Computed values

According to SevenNet-0 (machine-learned potential), ErAlB2O6 (R-3) has a mean atomic volume of 10 Å³ per atom.
According to r²SCAN, KRbC2O2 (Cmcm) (under uniaxial strain of +3% in the [010] direction, other dimensions fixed) has an E_strained − E_unstrained of 3.513 meV per atom and a uniaxial normal stress (compression negative) of 2.284 GPa.
At the r²SCAN level, Ni3Y2 (Cmce) shows a Debye characteristic temperature from elastic data of 257.9 K.
At the r²SCAN level, Co7Nb6 mu phase shows an average DOS within approximately ±0.4 eV of the Fermi level of 1.011 states/eV per atom, a spin polarization ratio near the Fermi energy of -10.55 % and a max. atomic spin moment ms of 1.820 Bohr magnetons.
At the HSEsol level, BiNa2Cs (Fm-3m) shows a computed minimum direct band gap of 0.604 eV and a directionally averaged hole effective mass (harmonic mean) of 0.138 m_e.
At the PBEsol level, GaSc2N3 (Amm2) shows a mean atomic volume of 12 Å³ per atom.
At the PET-OMat-S (machine-learned potential) level, Sn7Ir2Ca (I4/mmm) shows a mean atomic volume of 24 Å³ per atom.
At the r²SCAN+D3(BJ) level, S (C2/c) (at p = 3 GPa) shows a mean atomic volume of 21 Å³ per atom. Experiment gives S (C2/c) at ambient pressure a volume of 25.31 Å³/atom (163 K, diffraction).
According to r²SCAN, NiPt2Zr (I4/mmm) has a mean atomic volume of 15 Å³ per atom.
At the vdW-DF-cx level, In3AsS3 (Cm) (under biaxial strain of -2.25% in the (010) plane) shows a computed minimum direct band gap of 0.482 eV.
At the LDA level, ZnHgPb3S5 (R3m) (remark: doubtful: it includes the strain energy of another functional's geometry) shows an E_f of -0.5 eV atom⁻¹.
According to r²SCAN, Zr2LaNaO6 (R3) (under uniaxial strain of -2.25% in the [1-100] direction) has an electron band mass of 1.38 m_e.
At the PBEsol level, Sn7S2Se2Te3 (C2/m) (under uniaxial strain of -3% in the [100] direction) shows a mean atomic volume of 27 Å³ per atom.
According to SevenNet-0 (machine-learned potential), MgCuF6 (C2/m) (remark: doubtful: it relaxed to a cell whose proportions differ from the given one's by over 8%) has an isotropic shear modulus μ (Hill approximation) of 9.75 GPa, a VRH-averaged elastic modulus E of 25.71 GPa, an isotropic Poisson ratio (VRH) of 0.318, a longitudinal sound velocity vl (polycrystalline) of 3.522 km s⁻¹, a polycrystalline transverse sound velocity of 1.819 km s⁻¹ and a Debye characteristic temperature from elastic data of 250.3 K.
According to BEEF-vdW, Ga (R-3m) (under biaxial strain of -2.25% in the (0001) plane) (remark: doubtful) has an E_strained − E_unstrained of 6.847 meV per atom.
According to r²SCAN, a sheet of Au2BrI (remark: doubtful) has an average distance from each atom to its closest neighbor of 2.777 Å.
At the HSE06 level, SnGe3S4 (Pmmm) shows an average DOS within approximately ±0.2 eV of the Fermi level of 0.011 states/eV per atom.
At the DSH level, Cd2SeS (Pmc21) shows a computed minimum direct band gap of 2.091 eV and a median of the energy distribution of optical transitions of 6.558 eV.
According to r²SCAN+SOC, Tl3Pu (Pm-3m) (under biaxial strain of +4.5% in the (111) plane) has a magnetic moment per atom of 0.0 Bohr magnetons per atom.
According to PBEsol, V2Pt3 (Immm) (at 3 GPa) has a mean atomic volume of 14 Å³ per atom.
According to optB88-vdW, Ni9Fe2Ge (P4/mmm) has a magnetic moment per atom of 0.8 Bohr magnetons per atom.
According to vdW-DF-cx, TlLa2NaS4 (P2/m) has a directionally averaged hole effective mass (harmonic mean) of 0.406 m_e.
According to PBEsol+U, Cu6GdLaCa (P6/mmm) has an average DOS within approximately ±0.4 eV of the Fermi level of 0.589 states/eV per atom, a spin polarization ratio near the Fermi energy of 4.93 % and a max. atomic spin moment ms of 7.196 Bohr magnetons.
According to optB88-vdW, Co3Ag3Cu (Cm) has an average DOS within approximately ±0.2 eV of the Fermi level of 1.050 states/eV per atom, a spin polarization ratio near the Fermi energy of -70.71 % and a max. atomic spin moment ms of 1.734 Bohr magnetons.
At the MACE-MPA-0 (machine-learned potential) level, CoLa2CaO6 (R-3) shows an elastic modulus C44 of 25.18 GPa, an isotropic Poisson ratio (VRH) of 0.374, a longitudinal sound velocity vl (polycrystalline) of 5.038 km s⁻¹, a polycrystalline transverse sound velocity of 2.261 km s⁻¹ and a Debye characteristic temperature from elastic data of 321.6 K.
According to PBEsol, Zr5HfC3N3 (Cm) has an average DOS within approximately ±0.4 eV of the Fermi level of 0.303 states/eV per atom.
According to optB88-vdW, AlV3 (Cmcm) (remark: doubtful: the average over energy may be far from the value at the Fermi level itself, and can even change the other way) has an average DOS within approximately ±0.2 eV of the Fermi level of 0.773 states/eV per atom.
At the PBEsol level, BaNa6As (R-3m) shows a mean atomic volume of 34 Å³ per atom.
According to r²SCAN, Cd3Hg2S4Te (R3m) (under biaxial strain of +0.75% in the (10-10) plane) has a lattice constant a of 4.242 Å, a c of 52.73 Å, a D_calc of 5.979 g/cm3, an average distance from each atom to its closest neighbor of 2.582 Å, a minimum distance from Hg to its nearest neighbors of 2.546 Å and a longest Hg–X distance (X = first-shell neighbor) of 2.847 Å.
At the PBEsol level, ZnTa8 (I4/mmm) shows a mean atomic volume of 17 Å³ per atom.
According to LDA, Co4Ag (I4/m) (under biaxial strain of -1.5% in the (001) plane) has a magnetic moment per atom of 1.3 Bohr magnetons per atom.
According to PET-OMat-S (machine-learned potential), Ni5Ge (C2/m) (under biaxial strain of +2% in the (100) plane) has an E_strained − E_unstrained of 8.648 meV per atom and a mean in-plane stress (negative in compression) of 6.072 GPa.